Calculated properties

Task: estimate the r2SCAN result for Ag₂Ba₂Mg₁₅ (R3̄m, No. 166).
Answer: reflectivity at 450 nm 73 %, reflectivity at 550 nm 76 %, reflectivity at 633 nm 76 % and reflectivity at 650 nm 75 %

Task: estimate the r2SCAN result for Ba2CuGeSi2 (Fmmm).
Answer: barium 5p occupation number per atom 6.0, barium 5p band centre (filled states only, Fermi level at zero) -13.65 eV, copper 3d occupation number per atom 9.8, copper 3d band centre (filled states only, Fermi level at zero) -3.12 eV, germanium 4s occupation number per atom 1.5 and germanium 4s band centre (filled states only, Fermi level at zero) -8.51 eV

Q: What does r2SCAN give for Au₃Ca₂In₆ (P6̄2m, No. 189)?
A: The real part of the relative permittivity at 633 nm is -3.7 and the imaginary dielectric function ε_2(633 nm) is 22.

Task: estimate the r2SCAN result for SmPdHg (P-62m).
Answer: ε_2 at 0.5 eV excluding the intraband (Drude) term 83, ε_2 at 0.75 eV excluding the intraband (Drude) term 60, ε_2 at 1 eV excluding the intraband (Drude) term 33, ε_2 at 1.25 eV excluding the intraband (Drude) term 23, ε_2 at 1.5 eV excluding the intraband (Drude) term 15 and ε_2 at 2 eV excluding the intraband (Drude) term 15

As measured, AgBr (Fm-3m) has a band gap of 2.8 eV (probably optical gap). As measured, AgBr (phase not stated) has a smallest direct gap of 4.44 eV (4.2 K, exciton peak plus binding energy, optical absorption).
Task: estimate the HSE06 result for bromargyrite (silver(I) bromide).
Answer: calculated smallest valence-to-conduction band separation at the same k-point 3.77 eV and calculated energy gap including spin-orbit interaction 1.95 eV

Task: estimate the r2SCAN+rVV10 result for Cl₆MgRb₄ (R3̄c, No. 167).
Answer: mean net atomic charge of Rb from Bader analysis 0.86 e, mean net atomic charge of Mg from Bader analysis 1.74 e and mean net atomic charge of Cl from Bader analysis -0.86 e

Task: estimate the r2SCAN+rVV10 result for Bi₃Nd₅ (P6₃/mcm, No. 193).
Answer: ε_2 at 3 eV excluding the intraband (Drude) term 15 and ε_2 at 5 eV excluding the intraband (Drude) term 12

Task: estimate the r2SCAN+rVV10 result for C11H9BrN2O2 (P-1).
Answer: avg. Bader vol. (C) 9.6 Å3, avg. Bader vol. (H) 5.5 Å3, avg. Bader vol. (O) 15.8 Å3, avg. Bader vol. (N) 16.3 Å3 and avg. Bader vol. (Br) 37.8 Å3

Task: estimate the r2SCAN result for NiRuSb₂Zr₂ (I4̄2d, No. 122).
Answer: avg. Bader vol. (Zr) 14.9 Å3, avg. Bader vol. (Ni) 16.4 Å3, avg. Bader vol. (Ru) 21.4 Å3 and avg. Bader vol. (Sb) 26.1 Å3

Task: estimate the r2SCAN result for BaPdZnAl (R3m).
Answer: electronic DOS at the Fermi energy 0.65 per eV per atom

Task: estimate the r2SCAN result for ThRe4Si2 (Pnnm).
Answer: ε_2 at 0.5 eV excluding the intraband (Drude) term 29, ε_2 at 0.75 eV excluding the intraband (Drude) term 23, ε_2 at 1 eV excluding the intraband (Drude) term 22, ε_2 at 1.25 eV excluding the intraband (Drude) term 23, ε_2 at 1.5 eV excluding the intraband (Drude) term 22 and ε_2 at 2 eV excluding the intraband (Drude) term 20

In the lab, NbSi2 (P6422) shows a plasma energy of 2.3 eV (Drude fit to optical constants).
Q: What does r2SCAN give for C40 niobium disilicide?
A: The Drude plasma frequency is 3.44 eV, the r.m.s. Fermi speed is 4.46 ×10⁵ m/s, the bulk resistivity × electron mean free path is 20.2 ×10⁻¹⁶ Ω m², the ω_p,min is 3.11 eV, the max. plasma freq. is 4.02 eV and the resistivity–mean free path product along the best axis is 19.9 ×10⁻¹⁶ Ω m².

Task: estimate the r2SCAN+rVV10 result for AsBiSnSr₂ (P2₁/m, No. 11).
Answer: E_above_hull 54 meV/atom, cohesive energy (E_coh) 3.49 eV/atom, density ρ 5.51 g/cm3 and ΔE_f with SOC -0.894 eV/atom

Task: estimate the r2SCAN+rVV10 result for K₂MgSe₆Zr₂ (C2/m, No. 12).
Answer: hole effective mass along the b axis 0.41 mₑ, hole effective mass along a 0.45 mₑ and effective mass of holes along c* 12 mₑ

Q: What does HSE06 give for Co2Nb2O7 (C2/m)?
A: The calculated energy band gap is 3.77 eV.

Task: estimate the r2SCAN result for In₃La₂Mg₆ (P6̄2m, No. 189).
Answer: σ_abs/V for a small spherical nanoparticle in water at λ = 400–700 nm 17 μm²/μm³ and σ_abs/V for a small spherical nanoparticle in water at λ = 700–1350 nm 5.1 μm²/μm³